First-principles data

Compound  Space group  Case  Theory  Remark  Result  experiment
CrB-type ZrNi  -  -  PW91  -  calculated bandgap 0.00 eV  band gap = 0 eV (CrB type, a metal, no gap)
RbNiCl3  P63/mmc  -  GGA-PBE  -  C44 0.62 GPa; maximum spin magnetic moment on a single atom 1.481 μB; isotropic Poisson ratio (VRH) 0.375  ordered moment = 1.3 μB (for Ni, neutron diffraction)
Ga1 In1 Se2  #160  free-standing 2D crystal, 4-layer  BLYP+D3(BJ)  doubtful  electron affinity (EA) 4.82 eV  -
Ca1 N2  #139  neutral H interstitial (Hᵢ), supercell size: 24 atoms  GGA-PBE  -  density of electronic states g(E) within roughly 0.4 eV on either side of the Fermi level 0.459 states/eV per atom  -
C1 In1 Nb1 Ti1  #187  (112̄0) facet, 7.9-Å-thick slab  GGA-PBEsol  -  density of electronic states g(E) within roughly 0.2 eV on either side of the Fermi level 0.550 states/eV per atom  -
Ag1 Cu2 Pt1  #25  (110) facet, 6.6-Å-thick slab  DFT-LDA  doubtful: it includes the strain energy of another functional's geometry  surface energy per unit area 1.82 J/m^2  -
Al1 N5 Sc4  #139  (110) facet, 8.8-Å-thick slab  r²SCAN  -  electron affinity (EA) 2.89 eV  -
Ga4 S2 Se1 Te1  #8  free-standing 2D crystal, 2-layer  HSE06@PBE  -  calculated bandgap 1.78 eV  -
B2 RuAl  Pm-3m  (110) surface, 17.0 Å film  GGA-PBE  -  surface energy per unit area 2.27 J/m^2  -
Au  I4/mmm  (001) surface, 8.6 Å film  GGA-PBEsol  doubtful  average distance from each atom to its closest neighbor 2.787 angstrom; smallest interatomic separation 2.771 angstrom  -
Mo1 Pt4 V1  #12  (100) facet, 12.6-Å-thick slab  GGA-PBE  -  surface energy per unit area 2.28 J/m^2  -
As1 Cr2 Sb1  #187  (112̄0) facet, 3.8-Å-thick slab  GGA-PBE  -  density of electronic states g(E) within roughly 0.2 eV on either side of the Fermi level 0.466 states/eV per atom; degree of spin polarisation around EF 59.56 %; maximum spin magnetic moment on a single atom 3.117 μB  -
C3 Hf1 Ta2  #71  neutral vacant C site (Va_C) (site 1 of 2), supercell size: 30 atoms  vdW-DF-C09  -  density of electronic states g(E) within roughly 0.4 eV on either side of the Fermi level 0.269 states/eV per atom  -
B2 FeRh  #221  (110) facet, 4.2-Å-thick slab  PW91  doubtful: it includes the strain energy of another functional's geometry  surface energy per unit area 1.83 J/m^2  -
cubic NiO  -  -  MACE-MPA-0 (machine-learned potential)  not the ground state  average volume per atom 9.6 Å3/atom  volume = 9.08 Å³/atom (diffraction)
Nb  #229  (111) facet, 8.6-Å-thick slab  DFT-LDA  -  density of electronic states g(E) within roughly 0.2 eV on either side of the Fermi level 1.272 states/eV per atom  -
Zr5AlSn3  P63/mcm  -  WC  -  density of electronic states g(E) within roughly 0.4 eV on either side of the Fermi level 0.640 states/eV per atom  -
O4 Pt1 Rh1  #65  (010) facet, 6.4-Å-thick slab  GGA-PBEsol  -  vacuum work function 6.62 eV  -
Cd3SSeTe  P3m1  neutral Cd vacancy (next to 3 S and 1 Se), 24-atom cell, from the pure elements  PET-OMAD-S (machine-learned potential)  -  defect formation energy 3.08 eV  -
Ge1 Mo1 Si1  #107  (110) facet, 7.0-Å-thick slab  GGA-PBEsol  -  density of electronic states g(E) within roughly 0.2 eV on either side of the Fermi level 0.718 states/eV per atom  -
Ga2 Sr1  #191  neutral vacant Sr site (Va_Sr), supercell size: 24 atoms  rev-vdW-DF2  -  density of electronic states g(E) within roughly 0.4 eV on either side of the Fermi level 0.529 states/eV per atom  -
1T-HfSe₂  #164  free-standing 2D crystal, 1-layer  rVV10  -  ionization potential 5.54 eV  -
wurtzite CdTe  P63mc  (11-20) surface, 9.3 Å film  HSE06@PBE  -  calculated bandgap 2.21 eV  CdTe (P63mc): band gap = 1.47 eV (film, UV-Vis absorption)
Al1 In2 P3  #156  (112̄0) facet, 8.1-Å-thick slab  GGA-PBEsol  -  electron affinity (EA) 4.10 eV  -
C2 Hf1 Si1  #160  (112̄0) facet, 8.3-Å-thick slab  WC  -  calculated min. direct gap 0.774 eV  -
N5 Nb3 Ta2  #187  O substitutional on N (O_N) (site 3 of 3), x_O = 6.67%  r²SCAN  -  density of electronic states g(E) within roughly 0.4 eV on either side of the Fermi level 0.084 states/eV per atom  -
Ge1 Si9  #82  P substitutional on Si (P_Si) (site 1 of 3), site fraction 1/27  GGA-PBEsol  -  ΔE_sub 0.15 eV  -
hcp Pt  -  (112̄0) facet, 9.7-Å-thick slab  RPBE  -  calculated bandgap 0.00 eV  bulk Pt (Fm-3m): band gap = 0 eV (a metal, no gap)
As1 Mg1 O6 V1  #8  -  GGA-PBEsol  doubtful: the cell and its end members may not have kept one structure  energy relative to the composition-weighted average of MgV₂O₆ and MgAs₂O₆ in their C2/m forms -16.92 meV atom⁻¹  -
Ga1 In1 N4 Sc2  #156  Sn substitutional on Ga (Sn_Ga), site fraction 1/4  PET-OMAD-S (machine-learned potential)  -  ΔE_sub 0.76 eV  -
L11 PtAg  R-3m  (10-10) surface, 6.5 Å film  WC  doubtful: it includes the strain energy of another functional's geometry  surface energy per unit area 1.64 J/m^2  -
Cd2 S2 Se1 Zn1  #119  (100) facet, 6.1-Å-thick slab  PET-OMat-S (machine-learned potential)  -  surface energy per unit area 0.35 J/m^2  -